First-principles data

Compound & Space group & System & Method & Volume [Å³/atom] & expt. \\
\hline
Cu3NbSeTe3 & R3m & - & DFT-r2SCAN & 25.6 & - \\
HfNi$_{2}$Si$_{2}$ & I4/mmm & +0.75% uniaxial strain parallel to [100] & vdW-DF2 & 14.4 & - \\
δ-tantalum nitride & Fm$\bar{3}$m & at a pressure of 5 GPa & OFR2 & 10.5 & TaN (P6/mmm) at ambient pressure: volume 11.31 Å³/atom (diffraction) \\
Na$_{5}$AgAs$_{2}$ & R$\bar{3}$m & - & DFT-PBEsol & 23.4 & - \\
SnPbSi$_{6}$C$_{4}$Ge$_{4}$ & Amm2 & - & PET-OMAD-S (machine-learned potential) & 16.8 & - \\
Pt$_{2}$Co$_{2}$GeSi$_{3}$ & Pm & - & DFT (LDA) & 13.2 & - \\
Cu2HgSiS4 & I-42m & at 2 GPa & DFT-HSE06 & 19.0 & - \\
C6H16I2N2Pd & C2/c & at 2 GPa & r2SCAN+rVV10 & 9.6 & C6H16I2N2Pd (C2/c) at ambient pressure: volume 10.84 Å³/atom (100 K, diffraction) \\
Ta$_{2}$WAl & P4/mmm & - & DFT-PBEsol & 16.6 & - \\
CrBiTe2 & R-3m & at 3 GPa & DFT-r2SCAN & 28.3 & - \\
C$_{10}$H$_{2}$I$_{2}$O$_{2}$S$_{2}$ & P2$_{1}$/c & at a pressure of 3 GPa & r2SCAN+D4 & 13.9 & C10H2I2O2S2 (P21/c) at ambient pressure: volume 16.37 Å³/atom (93 K, diffraction) \\
ordered PtGe$_{0.4}$Si$_{0.6}$ & P2/m & at a pressure of 4.5 GPa & DFT-r2SCAN & 16.0 & - \\
stannite Cu$_{2}$HgSiTe$_{4}$ & - & -1% uniaxial strain parallel to [100] & DFT-HSE06 & 28.1 & - \\
PdNi$_{2}$AgIn$_{6}$ & Pm & - & SevenNet-0 (machine-learned potential) & 20.0 & - \\
PbHgSeTe & Pmm2 & - & DFT-PBEsol & 36.8 & - \\
Hf$_{2}$Fe$_{2}$Ir$_{4}$CoNi$_{3}$Ga$_{4}$ & Fmm2 & - & DFT-PBEsol & 13.4 & - \\
LaRu$_{2}$Zn$_{2}$C & P4/mmm & - & optB88-vdW & 16.0 & - \\
Co$_{6}$CuNi$_{5}$ & Immm & - & EAM (force field) & 11.1 & - \\
Ca3WO6 & P21/c & - & PET-MAD-S 1.6 (machine-learned potential) & 12.8 & volume 12.91 Å³/atom (diffraction) \\
CoIrAl & F$\bar{4}$3m & - & SOGGA & 15.3 & - \\
Ba$_{8}$Sn$_{3}$GeP$_{8}$ & P1 & -1.6% equibiaxial strain in (001) & DFT-PBEsol & 29.4 & - \\
stannite Cu2ZnGeSe4 & I-42m & -1% biaxial strain in the (100) plane & CAM-B3LYP & 22.1 & unstrained Cu2ZnGeSe4 (I-42m): volume 21.73 Å³/atom (diffraction) \\
In4SiS4 & Cc & +1% uniaxial strain along [010] & DFT-PBEsol & 24.5 & - \\
ZnHfO3 & R-3 & - & DFT-PBEsol & 11.4 & - \\